Computed values

## ScPd3 (space group Pm-3m), on the lattice of ScAl3
PET-OMat-S (machine-learned potential) results
compression modulus: 96 GPa

## brookite titania
MACE-MPA-0 (machine-learned potential) results
compression modulus: 184 GPa
experiment: TiO2 (rutile, P42/mnm): bulk modulus = 215.5 GPa (adiabatic, ultrasonic)

## Sn2NiCoPd2Si2 (space group #6)
MACE-MPA-0 (machine-learned potential) results
compression modulus: 104 GPa

## NiPt2Re (space group #123)
PBEsol results
compression modulus: 308 GPa

## Ti2CaBaO6 (space group #160)
rigid-ion Morse (force field) results
remark: doubtful
compression modulus: 168 GPa

## Co6CdGe6 (space group #191)
PBE results
compression modulus: 156 GPa

## PbRuO3 (space group Pm-3m), on the lattice of BaRuO3
PBEsol results
compression modulus: 158 GPa
experiment: unstrained PbRuO3 (orthorhombic perovskite Pbnm, Pnma): bulk modulus = 189.8 GPa (powder, 300 K, synchrotron XRD in diamond anvil cell)

## ordered Ge0.75Si0.25 (space group #115)
GFN1-xTB (tight binding) results
compression modulus: 72 GPa

## RuAl (ruthenium aluminide) (space group #198), lattice parameters set to RuSi values
LDA results
compression modulus: 273 GPa
experiment: unstrained RuAl (Pm-3m): bulk modulus = 208 GPa (polycrystal, experimental column of Table 8)

## CsCl-type nickel titanium
PBE results
compression modulus: 158 GPa
experiment: bulk modulus = 140 GPa (B2)

## MnPdCo2 (space group #11)
MACE-MPA-0 (machine-learned potential) results
compression modulus: 123 GPa

## AlTlSe2 (space group #140)
LDA results
compression modulus: 39 GPa

## ordered Ge0.25Si0.75 (space group #115)
r2SCAN results
compression modulus: 91 GPa

## ordered In0.5Ga0.5Te (space group #187)
vdW-DF-cx results
compression modulus: 30 GPa

## CdCuSe2 (space group #160)
PET-OMat-S (machine-learned potential) results
compression modulus: 52 GPa

## B11 ZrAg (space group P4/nmm)
PET-MAD-S 1.6 (machine-learned potential) results
compression modulus: 100 GPa

## AlGaSc2Se6 (space group #8)
SevenNet-l3i5+D3(BJ) (machine-learned potential) results
compression modulus: 52 GPa

## simple cubic silicon
PBE results
compression modulus: 102 GPa
experiment: Si (diamond, Fd-3m): bulk modulus = 97.9 GPa (isothermal)

## Al2MoRh (space group #123)
PET-OMat-S (machine-learned potential) results
compression modulus: 170 GPa

## Sc3AlO6 (space group #146)
MACE-MPA-0 (machine-learned potential) results
compression modulus: 178 GPa

## Cu5AgPt2 (space group #65)
EAM (force field) results
compression modulus: 132 GPa

## Sn2Li3Ag3 (space group #25)
PET-OMAD-S (machine-learned potential) results
compression modulus: 59 GPa

## Hf3Pb3N8 (space group #44)
PBE results
compression modulus: 150 GPa

## BaPd5 (space group P6/mmm)
PBEsol results
compression modulus: 122 GPa